When GaAlNP (R3m) (at 5 GPa) is calculated with r2SCAN, the lowest q = 0 optical phonon frequency ν_opt (minus sign if imaginary) is 127.7 cm-1.

We ran r2SCAN on Co1 Ni1 O6 Ti2 (No. 146) (uniaxial ε_[0001] = +3.6%, ε_⊥ = 0) (remark: not the ground state) and found that its net magnetization is 0.5 μB/atom.

When Be3 Hg1 S2 Se2 (No. 25) (under biaxial strain of -1% in the (010) plane) is calculated with HSE06@PBE, the theoretical minimum direct band gap is 2.378 eV.

We ran PBE+D3(BJ) on bulk Janus 3R-MoSSe (under biaxial strain of -1% in the (0001) plane) and found that its lowest q = 0 optical phonon frequency ν_opt (minus sign if imaginary) is 207.5 cm-1, its relative permittivity ε_r (electronic contribution, averaged over directions) is 13.87 and its mean long-wavelength refractive index is 3.724.

We ran LDA on In2 P1 Sb1 (No. 160) (under biaxial strain of +2% in the (0001) plane) (remark: doubtful) and found that its electronic density of states near the Fermi level (within about 0.2 eV) is 0.075 states/eV per atom.

When Mo1 N2 Ti1 (No. 164) is calculated with r2SCAN, the electronic density of states near the Fermi level (within about 0.4 eV) is 0.419 states/eV per atom, the spin polarization near the Fermi level is -2.68 % and the largest local magnetic moment (spin contribution) is 0.376 μ_B.

We ran r2SCAN on Ag1 S3 Ta1 (No. 161) and found that its lowest q = 0 optical phonon frequency ν_opt (minus sign if imaginary) is 38.08 cm-1.

We ran LDA on O8 Si3 Ti1 (No. 160) and found that its enthalpy of formation is -3.1 eV per atom.

When As1 P1 Ta2 (No. 187) (+2% [11-20] uniaxial strain) is calculated with PBEsol, the a-axis length is 3.329 Å, the c lattice constant is 6.740 Å, the density is 11.87 g cm⁻³, the average nearest-neighbour interatomic distance is 2.537 Å, the min. As–1NN distance is 2.604 Å and the longest center-to-vertex distance in the As coordination polyhedron is 2.613 Å.

When Ga4 Mn1 (No. 229) (under biaxial strain of +2.4% in the (001) plane) is calculated with PBE, the electronic density of states near the Fermi level (within about 0.4 eV) is 0.353 states/eV per atom and the largest local magnetic moment (spin contribution) is 1.232 μ_B. When unstrained Ga4 Mn1 (cubic PtHg4 type, Im-3m) is measured, the ordered moment is 0.8 μB (for Mn, 1.5 K, neutron powder diffraction).

We ran PBE on a 2D slab of Hf1 S4 Se2 Sn2 (biaxial strain ε_∥ = +2.4%) (remark: doubtful) and found that its conduction band minimum below the vacuum level is 5.8 eV.

When As7 Ga1 In6 (No. 160) (under biaxial strain of +0.5% in the (0001) plane) is calculated with PBE, the E_strain is 0.441 meV atom⁻¹ and the average in-plane stress (tensile positive) is 0.512 GPa.

We ran LDA on Cl2 Zn1 (No. 166) and found that its elastic stiffness coefficient c33 is 37.66 GPa, its elastic stiffness coefficient c44 is 7.55 GPa and its polycrystalline Poisson's ratio ν (Hill average) is 0.293.

When Fe1 Te2 (No. 164) is calculated with rev-vdW-DF2 (remark: not the ground state), the density of states at the Fermi level is 1.234 states/eV per atom, the mean Fermi velocity ⟨v_F⟩ is 2.498 10⁵ m/s, the spin polarization near the Fermi level is -65.18 %, the largest local magnetic moment (spin contribution) is 1.082 μ_B and the relative energy vs. the Pnnm polymorph is 135.1 meV atom⁻¹.

When In3PAs2 (C2221) is calculated with PET-MAD-S 1.6 (machine-learned potential), the enthalpy of formation is -0.4 eV per atom.

We ran PET-MAD-S 1.6 (machine-learned potential) on Al1 N3 Sc2 (No. 71) (+0.5% [001] uniaxial strain) and found that its volume per atom is 10 A^3/atom.

We ran MACE-MPA-0+D3(BJ) (machine-learned potential) on Al1 N5 Sc4 (No. 166) (+3% biaxial strain in (0001), no Poisson relaxation) and found that its E_strain is 31.75 meV atom⁻¹ and its average in-plane stress (tensile positive) is 14.83 GPa.

When Ba3Zr2SnO9 (P4/mmm) is calculated with MACE-MPA-0+D3(BJ) (machine-learned potential), the volume per atom is 15 A^3/atom.

We ran GFN1-xTB (tight binding) on SnSi2Ge3 (P3m1) and found that its incompressibility is 69 GPa.

We ran r2SCAN on Ba2 O9 Sr1 Zr3 (No. 25) and found that its enthalpy of formation is -3.6 eV per atom.

We ran PBEsol on a 2D slab of Hf1 S5 Se1 Sn2 (biaxial strain ε_∥ = -0.75%) and found that its E_strain is 1.413 meV atom⁻¹ and its avg. in-plane σ_2D (tension > 0) is -0.675 N/m.

When TiAs (Fm-3m) (-4.5% biaxial strain in the (001) plane) is calculated with r2SCAN, the volume per atom is 16 A^3/atom.

We ran PBE+D3(BJ) on Fe1 S1 (No. 129) and found that its enthalpy of formation is -0.6 eV per atom. Experimentally, Fe1 S1 (pyrrhotite) has a formation enthalpy of -100.4 kJ/mol, or -0.52037 eV/atom (298 K).

When Ag1 Sn3 (No. 187) is calculated with PBE, the mean ρ_0 × λ over crystal directions is 10.01 10⁻¹⁶ Ω m², the basal-plane ρλ is 8.935 10⁻¹⁶ Ω m², the (ρλ)_c is 13.19 10⁻¹⁶ Ω m², the polycrystalline Poisson's ratio ν (Hill average) is 0.418, the speed of sound (longitudinal, polycrystalline) is 2.867 km s⁻¹ and the aggregate shear-wave velocity V_S is 1.077 km s⁻¹.